Simulation summary

Within PET-OMAD-S+D3(BJ) (machine-learned potential), monoclinic Sn₄S₅Se₃ (space group Cm) (-1.5% uniaxial deformation along [010]) is found to have a V/N of 21.9 Å³ per atom. Within PBEsol, fluorite-type strontium chloride ((001) plane strained biaxially by -2%) is found to have a V/N of 26.7 Å³ per atom. In the lab, unstrained SrCl2 (Fm-3m) shows a volume of 28.23 Å³/atom (diffraction). Within PET-MAD-S 1.6+D3(BJ) (machine-learned potential), orthorhombic HfGeSi₂O₈ (space group Imm2) is found to have a V/N of 9.3 Å³ per atom. rhombohedral KH₃F₄ (space group R3̄c) (+1.5% uniaxial deformation along [11̄00]) was studied in PBE, where its V/N equals 12.9 Å³ per atom. Measurements on unstrained KH3F4 (R-3c) find a volume of 11.86 Å³/atom (diffraction). Within PBEsol, perovskite cesium calcium fluoride is found to have a V/N of 18.2 Å³ per atom. MnP-type platinum silicide ((001) plane strained biaxially by +1%) was studied in SevenNet-0 (machine-learned potential), where its V/N equals 15.6 Å³ per atom. In experiments on unstrained PtSi (Pnma), the volume is 14.95 Å³/atom (diffraction). AgBSi (space group P63/mmc) (at 10 GPa) was studied in optB86b-vdW, where its V/N equals 13.0 Å³ per atom. rhombohedral Al₂PAs (space group R3m) ((0001) plane strained biaxially by +4.5%) was studied in RPBE, where its V/N equals 24.3 Å³ per atom. Within PBE, monoclinic indium gallium sulfide (InGaS₃) (space group C2/m) ((100) plane strained biaxially by -2%) is found to have a V/N of 23.0 Å³ per atom. trigonal GaBNSb (space group P3m1) was studied in PET-OMat-S (machine-learned potential), where its V/N equals 15.6 Å³ per atom. rhombohedral Mg₂TiGeO₆ (space group R3) ((0001) plane strained biaxially by +1.2%) was studied in PBEsol, where its V/N equals 10.2 Å³ per atom. rhombohedral ReMnPt₄Ga₂ intermetallic (space group R3̄m) (under 1.5 GPa) was studied in PET-OMat-S (machine-learned potential), where its V/N equals 15.3 Å³ per atom. ThCr2Si2-type SrPd₂Sb₂ was studied in revTPSS, where its V/N equals 23.2 Å³ per atom. rhombohedral Ga₂TeSe (space group R3m) ((0001) plane strained biaxially by -1.5%) was studied in PBEsol+D3, where its V/N equals 26.4 Å³ per atom. hexagonal MoMnZnAl₉ intermetallic (space group P6̄m2) was studied in PBE, where its V/N equals 16.1 Å³ per atom. monoclinic Cd₄SSeTe₂ (space group Pm) was studied in PET-MAD-S 1.6 (machine-learned potential), where its V/N equals 31.0 Å³ per atom. Sc5GaN6 (space group P4/mmm) (-2% biaxial strain in the (001) plane) was studied in PBEsol, where its V/N equals 10.7 Å³ per atom. Within PBEsol, Zn3S2Se (space group P3m1) (+4.5% biaxial strain in the (0001) plane) is found to have a V/N of 21.5 Å³ per atom. tetragonal Li₂FeOF₃ (space group P4₁) was studied in PBE+U, where its V/N equals 10.8 Å³ per atom. zinc-blende SiGe was studied in PBEsol, where its V/N equals 21.3 Å³ per atom. Within GFN1-xTB (tight binding), trigonal gallium indium nitride (Ga₂InN₃) (space group P3̄m1) (+1% uniaxial deformation along [112̄0]) is found to have a V/N of 12.1 Å³ per atom. Within PBEsol, cubic barium calcium titanium oxide (BaCaTi₂O₆) (space group Fm3̄m) ((001) plane strained biaxially by -1.2%) is found to have a V/N of 11.9 Å³ per atom. cubic gold arsenide (Au₃As) (space group Pm3̄m) was studied in PBE, where its V/N equals 18.7 Å³ per atom. Within PBEsol, hexagonal Lu₂CoIn₃ intermetallic (space group P6₃/mmc) (-1.2% uniaxial deformation along [0001]) is found to have a V/N of 20.5 Å³ per atom. Within LDA, tetragonal tungsten trioxide (space group P4/nmm) is found to have a V/N of 13.4 Å³ per atom. As measured, WO3 (P4/nmm) has a volume of 13.83 Å³/atom (diffraction). Mn3FeSiO7 (space group P63) was studied in PBE+U, where its V/N equals 11.7 Å³ per atom. orthorhombic ScMoGa₂ intermetallic (space group Pmm2) ((001) plane strained biaxially by +1%) was studied in SCAN, where its V/N equals 17.1 Å³ per atom. orthorhombic Pb₂SbTaO₆ (space group Amm2) was studied in PBEsol, where its V/N equals 15.4 Å³ per atom. Within WC, trigonal hafnium tungsten carbide (HfWC) (space group P3m1) is found to have a V/N of 13.9 Å³ per atom. Within MACE-MPA-0 (machine-learned potential), orthorhombic strontium niobium ruthenium oxide (Sr₃NbRu₂O₉) (space group Cmmm) ((001) plane strained biaxially by -2%) is found to have a V/N of 12.8 Å³ per atom. Within PBE, tetragonal Ti₂AgCu intermetallic (space group P4mm) ((001) plane strained biaxially by +0.75%) is found to have a V/N of 15.9 Å³ per atom. Within PBE, rhombohedral scandium aluminum nitride (Sc₅Al₂N₇) (space group R3̄m) is found to have a V/N of 10.7 Å³ per atom.